DFT results

| compound | symmetry | case | functional | remark | result | observed |
|---|---|---|---|---|---|---|
| LaGdV$_{2}$O$_{6}$ | P4/mmm | - | HSEsol | not the ground state | highest spin moment of any atom 7.016 μ_B | - |
| Nb$_{3}$Mn$_{3}$Al$_{2}$ | R3m | - | PET-OMat-S (machine-learned potential) | - | C$_{44}$ 58.20 GPa; Poisson's ratio from the Hill-averaged bulk and shear moduli 0.312; longitudinal wave velocity of the polycrystalline aggregate 5.474 km/s; transverse sound velocity v$_{t}$ of the polycrystalline aggregate 2.861 km/s; Debye characteristic temperature from elastic data 388.0 K | - |
| ZrTiO$_{4}$ | Cmmm | +2.25% axial strain in the [010] direction | GGA-PBEsol | doubtful | m$_{e}$* 0.95 m0 | - |
| Ga$_{5}$As$_{3}$Sb$_{2}$ | R3m | biaxial ε$_{∥}$ = +1%, (0001) plane | SevenNet-0 (machine-learned potential) | - | volume per atom 26.4 Å³ per atom | - |
| VNbO$_{4}$ | I$\bar{4}$m2 | non-spin-polarized | GGA-PBEsol | - | a-axis lattice constant 3.900 Å; cell length c 8.545 Å; mass density 5.311 g/cm³; mean nearest-neighbour distance 1.952 Å | - |
| Nb$_{3}$MoO$_{8}$ | Cmmm | biaxial ε$_{∥}$ = -3%, (100) plane | WC | - | DOS near E$_{F}$ (about ±0.4 eV) 0.407 states/eV per atom; spin polarisation near the Fermi level -0.49 %; highest spin moment of any atom 1.296 μ_B | - |
| SnSSe | - | sheet | HSE03 | doubtful | E$_{vac}$ − E$_{VBM}$ 6.72 eV | - |
| InGaNSb | R3m | - | GGA-PBE | - | a-axis lattice constant 3.944 Å; cell length c 20.04 Å; mass density 5.910 g/cm³; mean nearest-neighbour distance 2.212 Å; distance from nitrogen to the closest atom in its first coordination shell 1.950 Å; longest N–X distance (X = first-shell neighbor) 1.950 Å | - |
| Cd$_{2}$AsF | R$\bar{3}$m | pressure: 10 GPa | GGA-PBEsol | - | mass density 8.457 g/cm³; mean bond length between the Cd site and its 14 nearest neighbours 2.913 Å | - |
| Na$_{2}$Mn$_{2}$AsBi | P4mm | - | GGA-PBEsol | - | DOS near E$_{F}$ (about ±0.2 eV) 0.650 states/eV per atom; spin polarisation near the Fermi level -21.17 %; highest spin moment of any atom 3.461 μ_B | - |
| In4PAs3 | Pmm2 | +2.4% biaxial strain in the (001) plane | GGA-PBEsol | - | volume per atom 28.0 Å³ per atom | - |
| Mo2SSe2Te | P3m1 | - | rev-vdW-DF2 | - | a-axis lattice constant 3.323 Å; cell length c 13.07 Å; mass density 6.766 g/cm³; mean nearest-neighbour distance 2.535 Å; distance from sulfur to the closest atom in its first coordination shell 2.438 Å; longest S–X distance (X = first-shell neighbor) 2.438 Å | - |
| FeAl$_{2}$O$_{4}$ | Fd$\bar{3}$m | biaxial ε$_{∥}$ = +2.25%, (001) plane | PET-OMat-S (machine-learned potential) | - | E(ε) − E(0) 5.429 meV atom⁻¹; half-trace of the in-plane stress tensor (compression negative) 3.701 GPa | - |
| CoPd$_{3}$ | P6$_{3}$/mmc | fixed CoNi$_{3}$ cell | LDA | - | DOS near E$_{F}$ (about ±0.2 eV) 1.139 states/eV per atom; spin polarisation near the Fermi level -47.30 %; highest spin moment of any atom 1.681 μ_B | unstrained CoPd3 (phase not stated): ordered moment = 1.92 μB (for Co, neutron diffraction) |
| TiVO$_{4}$ | Cmmm | +0.5% axial strain in the [001] direction | GGA-PBE | - | calculated band gap 0.00 eV | - |
| body-centered cubic La | - | - | LDA | - | volume per atom 33.3 Å³ per atom | La (Fm-3m): volume = 37.13 Å³/atom (diffraction) |
| AuNi$_{2}$ | I4/mmm | collinear AFM, moments changing sign from one (100) plane to the next | LAK | - | calculated band gap 0.00 eV | - |
| CdSb2 | Pna21 | - | GGA-PBEsol | - | calculated E$_{g}$ (direct) 0.619 eV | - |
| delafossite AuAlO$_{2}$ | R$\bar{3}$m | starting from the R$\bar{3}$m structure | GGA-PBEsol | - | volume per atom 11.1 Å³ per atom | - |
| Hg2Mn3O8 | C2/m | - | r²SCAN | - | magnetic moment 0.69 μB per atom | - |
| MoNiGe$_{4}$ | R$\bar{3}$m | - | PET-OMat-S (machine-learned potential) | - | frequency of the lowest Γ-point optical mode (negative values denote imaginary frequencies) 85.04 1/cm | - |
| MgCuPBr | Pmm2 | - | GGA-PBE | - | mass density 3.410 g/cm³; mean nearest-neighbour distance 2.392 Å; a-axis lattice constant 3.569 Å; b-axis lattice constant 4.306 Å; cell length c 6.296 Å; mean bond length between the Br site and its 4 nearest neighbours 2.706 Å | - |
| CoNiCu2 | Pmm2 | - | GGA-PBE | - | DOS near E$_{F}$ (about ±0.2 eV) 0.899 states/eV per atom; spin polarisation near the Fermi level -56.07 %; highest spin moment of any atom 1.782 μ_B | - |
| Ag$_{2}$CuSn | Pmm2 | - | PBEsol+SOC | - | DOS near E$_{F}$ (about ±0.2 eV) 0.277 states/eV per atom | - |
| HfPtS$_{4}$ | P3m1 | fixed HfSnS$_{4}$ cell | rev-vdW-DF2 | - | calculated E$_{g}$ (direct) 1.468 eV | - |
| CoCuAl$_{2}$ | P4/mmm | pressure: 2 GPa | r²SCAN | - | DOS near E$_{F}$ (about ±0.2 eV) 0.272 states/eV per atom; avg. Fermi velocity v$_{F}$ 7.710 10⁵ m/s; spin polarisation near the Fermi level 1.73 %; highest spin moment of any atom 0.759 μ_B | - |
| CrMnO$_{4}$ | Cmmm | pressure: 15 GPa | PET-OMat-S (machine-learned potential) | - | volume per atom 9.2 Å³ per atom | CrMnO4 (Cmcm) at ambient pressure: volume = 12.84 Å³/atom (298 K, diffraction) |
| MgPd$_{6}$Au | P4/mmm | - | GGA-PBEsol | - | DOS near E$_{F}$ (about ±0.2 eV) 1.043 states/eV per atom | - |
| TiCoCu$_{2}$ | P4mm | biaxial ε$_{∥}$ = +1.5%, (001) plane | LDA | doubtful: it includes the strain energy of another functional's geometry | E(ε) − E(0) 12.13 meV atom⁻¹ | - |
| CaZn$_{3}$Se$_{4}$ | Amm2 | - | GGA-PBE | doubtful | one-third of the trace of the high-frequency dielectric tensor 6.189; orientationally averaged refractive index in the long-wavelength limit 2.488 | - |
| hexagonal-diamond Ge | P6$_{3}$/mmc | - | PW91 | - | K$_{0}$ 59 GPa | Ge (4-coordinated, Fd-3m): bulk modulus = 75 GPa |
| HfZr$_{3}$O$_{8}$ | R$\bar{3}$m | - | MACE-MPA-0 (machine-learned potential) | without LO-TO splitting | highest phonon wavenumber at q = 0 (without LO–TO splitting) 647 1/cm | - |